DFT results

In experiments on K2GeF6 (P-3m1), a = 5.62, c = 4.65 Å (Debye-Scherrer X-ray powder diffraction) and the density is 3.32 g/cm³. PBEsol predicts that trigonal K2GeF6 in P-3m1 has a unit cell dimension a of 5.629 Å, a cell length c of 4.643 Å, a mass density of 3.452 g/cm3, a mean nearest-neighbour distance of 2.046 Å, a d_min(F–first shell) of 1.820 Å and a distance from fluorine to the furthest atom in its first coordination sphere of 1.820 Å.
PBEsol predicts that tetragonal rhenium tungsten molybdenum oxide ReWMo2O12 in I4mm (under uniaxial strain of +1.2% in the [001] direction) has a unit cell dimension a of 7.500 Å, a cell length c of 7.861 Å, a mass density of 5.663 g/cm3, a mean nearest-neighbour distance of 1.817 Å, a d_min(O–first shell) of 1.737 Å and a distance from oxygen to the furthest atom in its first coordination sphere of 1.910 Å.
r²SCAN+D3(BJ) predicts that orthorhombic B2NAs in Amm2 has a unit cell dimension a of 7.216 Å, a unit cell dimension b of 2.914 Å, a cell length c of 15.52 Å, a mass density of 3.374 g/cm3 and a mean nearest-neighbour distance of 1.607 Å.
PBEsol predicts that monoclinic platinum nickel germanide PtNi3Ge4 in Pm has a unit cell dimension a of 5.396 Å, a unit cell dimension b of 3.519 Å, a cell length c of 5.870 Å, a mass density of 9.858 g/cm3, a mean nearest-neighbour distance of 2.365 Å and a β (conventional cell) of 90.17 degrees.
r2SCAN gives orthorhombic ZnGeN2 in Ima2 a unit cell dimension a of 5.525 Å, a unit cell dimension b of 7.408 Å, a cell length c of 5.264 Å, a mass density of 5.118 g/cm3, a mean nearest-neighbour distance of 1.857 Å and a d_min(Zn–first shell) of 1.929 Å.
PBEsol gives rhombohedral ordered CdS0.25Se0.25Te0.5 in R3m a unit cell dimension a of 4.404 Å, a cell length c of 43.18 Å, a mass density of 5.605 g/cm3 and a mean nearest-neighbour distance of 2.655 Å.
PBE gives monoclinic ordered PbCdS0.5Se1.5 in Pm a unit cell dimension a of 7.239 Å, a unit cell dimension b of 4.185 Å, a cell length c of 7.239 Å, a mass density of 7.288 g/cm3, a mean nearest-neighbour distance of 2.875 Å and a β (conventional cell) of 109.4 degrees.
Experimentally, CuAlO2 (P63/mmc) at ambient pressure has a = 2.858, c = 11.293 Å (diffraction). Experimentally, CuAlO2 (delafossite, R-3m) at ambient pressure has a density of 5.06 g/cm³. PBEsol predicts that 2H-CuAlO2 in P63/mmc (at 4 GPa) has a unit cell dimension a of 2.824 Å, a cell length c of 11.24 Å, a mass density of 5.238 g/cm3, a mean nearest-neighbour distance of 1.858 Å, a d_min(Al–first shell) of 1.895 Å and a distance from aluminum to the furthest atom in its first coordination sphere of 1.895 Å.
PBEsol gives rhombohedral Cd2HfGeO6 in R3 (P = 4 GPa) a unit cell dimension a of 5.374 Å, a mass density of 8.467 g/cm3, a mean nearest-neighbour distance of 1.969 Å and a mean distance between the cadmium site and the 3 closest atoms of 2.175 Å.
PBEsol gives trigonal PbSi5C6 in P3m1 a unit cell dimension a of 3.175 Å, a cell length c of 15.76 Å, a mass density of 5.067 g/cm3, a mean nearest-neighbour distance of 1.902 Å, a d_min(C–first shell) of 1.828 Å and a distance from carbon to the furthest atom in its first coordination sphere of 1.934 Å.
PBEsol gives NbZr3O8 in P-4m2 (-3% biaxial strain in the (001) plane) a unit cell dimension a of 3.466 Å, a cell length c of 10.41 Å, a mass density of 6.569 g/cm3, a mean nearest-neighbour distance of 2.037 Å, a d_min(O–first shell) of 2.013 Å and a distance from oxygen to the furthest atom in its first coordination sphere of 2.636 Å.
PBEsol predicts that rhombohedral cobalt palladium silicide Co3PdSi4 in R3 has a unit cell dimension a of 6.338 Å, a cell length c of 7.893 Å, a mass density of 7.175 g/cm3 and a mean nearest-neighbour distance of 2.338 Å.
When unstrained ZrS2 (C6 (CdI2 type), P-3m1) is measured, the density is 3.87 g/cm³ (298 K). When unstrained ZrS2 (trigonal layered 1T, P-3m1) is measured, a = 3.663, c = 5.821 Å (literature experiment). PBE+D3(BJ) gives ZrS2 in P-3m1 (-2.25% biaxial strain in the (0001) plane) a unit cell dimension a of 3.552 Å, a cell length c of 5.763 Å, a mass density of 4.097 g/cm3, a mean nearest-neighbour distance of 2.540 Å, a d_min(S–first shell) of 2.540 Å and a distance from sulfur to the furthest atom in its first coordination sphere of 2.540 Å.
PBEsol gives Si5Ge2Sn3 in R3m a unit cell dimension a of 4.080 Å, a cell length c of 50.74 Å, a mass density of 4.371 g/cm3, a mean nearest-neighbour distance of 2.460 Å, a d_min(Si–first shell) of 2.353 Å and a distance from silicon to the furthest atom in its first coordination sphere of 2.559 Å.
PBEsol gives trigonal ordered In0.5Sc0.5N in P3m1 (P = 6 GPa) a unit cell dimension a of 3.513 Å, a cell length c of 5.302 Å, a mass density of 5.502 g/cm3, a mean nearest-neighbour distance of 2.086 Å, a d_min(N–first shell) of 2.073 Å and a distance from nitrogen to the furthest atom in its first coordination sphere of 2.156 Å.
PBEsol gives trigonal Sn2GeTe3 in P-3m1 ((0001) in-plane biaxial strain of -1%) a unit cell dimension a of 4.278 Å, a cell length c of 10.96 Å, a mass density of 6.625 g/cm3, a mean nearest-neighbour distance of 3.046 Å, a d_min(Te–first shell) of 2.969 Å and a distance from tellurium to the furthest atom in its first coordination sphere of 3.129 Å.
PBEsol gives MnZnTe2 in R-3m a unit cell dimension a of 3.891 Å, a cell length c of 20.24 Å, a mass density of 7.048 g/cm3, a mean nearest-neighbour distance of 2.782 Å, a d_min(Mn–first shell) of 2.754 Å and a distance from manganese to the furthest atom in its first coordination sphere of 2.754 Å.
PBE predicts that CuPt-ordered In0.5Ga0.5As in R3m has a unit cell dimension a of 4.223 Å, a cell length c of 20.74 Å, a mass density of 5.200 g/cm3 and a mean nearest-neighbour distance of 2.539 Å.
PBE+U predicts that Y2Ag2Mn3O10 in I4/mmm has a unit cell dimension a of 3.741 Å and a cell length c of 28.40 Å.
Experimentally, SnO (P4/nmm) has a = 3.849, c = 4.894 Å (296 K, diffraction) and a density of 6.25 g/cm³ (tetragonal, PbO (red) type). r²SCAN+D3(BJ) predicts that α-SnO has a unit cell dimension a of 3.800 Å, a cell length c of 4.769 Å, a mass density of 6.496 g/cm3, a mean nearest-neighbour distance of 2.221 Å, a d_min(Sn–first shell) of 2.221 Å and a distance from tin to the furthest atom in its first coordination sphere of 2.221 Å.
As measured, MnSe (Fm-3m) has a density of 5.59 g/cm³. PBE gives rhombohedral manganese selenide MnSe in R-3m a unit cell dimension a of 3.823 Å, a cell length c of 9.323 Å, a mass density of 5.653 g/cm3 and a mean nearest-neighbour distance of 2.699 Å.
rVV10 predicts that trigonal Ge2SbAlTe5 in P3m1 (P = 1.5 GPa) has a unit cell dimension a of 4.217 Å, a cell length c of 16.83 Å, a mass density of 5.972 g/cm3, a mean nearest-neighbour distance of 2.925 Å, a d_min(Al–first shell) of 2.816 Å and a distance from aluminum to the furthest atom in its first coordination sphere of 2.969 Å.
LDA gives an isolated sheet of ordered TiS0.5Se1.5 (uniaxial strain of +0.75% in the sheet plane, transverse to the shortest primitive vector) a unit cell dimension a of 3.388 Å, a unit cell dimension b of 5.945 Å, a mean nearest-neighbour distance of 2.444 Å, a separation of the outermost nuclei along the surface normal of 3.123 Å, a d_min(Se–first shell) of 2.508 Å and a distance from selenium to the furthest atom in its first coordination sphere of 2.532 Å.
PBEsol predicts that hexagonal ordered Ge1.5Si1.5N4 in P-6 ((0001) in-plane biaxial strain of +3%) has a unit cell dimension a of 8.068 Å, a cell length c of 2.961 Å, a mass density of 4.120 g/cm3, a mean nearest-neighbour distance of 1.792 Å, a d_min(Ge–first shell) of 1.838 Å and a distance from germanium to the furthest atom in its first coordination sphere of 1.897 Å.
Experiment gives unstrained ZnCO3 (R-3c) a density of 4.42 g/cm³. Experiment gives unstrained ZnCO3 (smithsonite, R-3c) a = 4.66, c = 15.02 Å. r2SCAN gives smithsonite (ZnCO3) in R-3c ((0001) in-plane biaxial strain of +0.8%) a unit cell dimension a of 4.688 Å, a cell length c of 14.84 Å, a mass density of 4.423 g/cm3, a mean nearest-neighbour distance of 1.452 Å, a d_min(C–first shell) of 1.286 Å and a distance from carbon to the furthest atom in its first coordination sphere of 1.286 Å.
PBE+U predicts that orthorhombic lutetium manganese iron oxide LuMn3Fe4O12 in Immm has a unit cell dimension a of 7.486 Å, a unit cell dimension b of 7.503 Å and a cell length c of 7.514 Å.
PBE+D3(BJ) predicts that rhombohedral thallium indium selenide TlInSe3 in R3m has a unit cell dimension a of 4.046 Å, a cell length c of 26.48 Å, a mass density of 7.379 g/cm3 and a mean nearest-neighbour distance of 2.754 Å.
PBE gives an isolated sheet of molybdenum telluride MoTe2 a unit cell dimension a of 3.553 Å, a mean nearest-neighbour distance of 2.735 Å and a separation of the outermost nuclei along the surface normal of 3.619 Å.
PBEsol predicts that orthorhombic ordered Ba0.5Sr0.5Hf0.5Zr0.5O3 in Pmmm has a unit cell dimension a of 4.142 Å, a unit cell dimension b of 5.860 Å, a cell length c of 5.862 Å, a mass density of 6.894 g/cm3 and a mean nearest-neighbour distance of 2.239 Å.
PBE gives tetragonal Li3Co4O4F3 in I4/mmm a unit cell dimension a of 2.961 Å, a cell length c of 29.36 Å, a mass density of 4.872 g/cm3, a mean nearest-neighbour distance of 2.035 Å, a d_min(Co–first shell) of 2.069 Å and a distance from cobalt to the furthest atom in its first coordination sphere of 2.288 Å.
Measurements on unstrained Sr2SnO4 (I4/mmm) find a = 4.053, c = 12.6 Å (powder XRD). PBE predicts that Ruddlesden-Popper Sr2SnO4 in I4/mmm ((001) in-plane biaxial strain of -1.5%) has a unit cell dimension a of 4.058 Å, a cell length c of 12.78 Å, a mass density of 5.648 g/cm3, a mean nearest-neighbour distance of 2.158 Å, a d_min(O–first shell) of 2.029 Å and a distance from oxygen to the furthest atom in its first coordination sphere of 2.100 Å.
As measured, SiC (R3m) has a = 3.08, c = 83.1 Å (33R). As measured, SiC (phase not stated) has a density of 3200 kg/m³ (filament). PBEsol gives 39R-SiC a unit cell dimension a of 3.081 Å, a cell length c of 98.24 Å, a mass density of 3.216 g/cm3, a mean nearest-neighbour distance of 1.886 Å and a minimum nearest-neighbour distance for Si of 1.885 Å.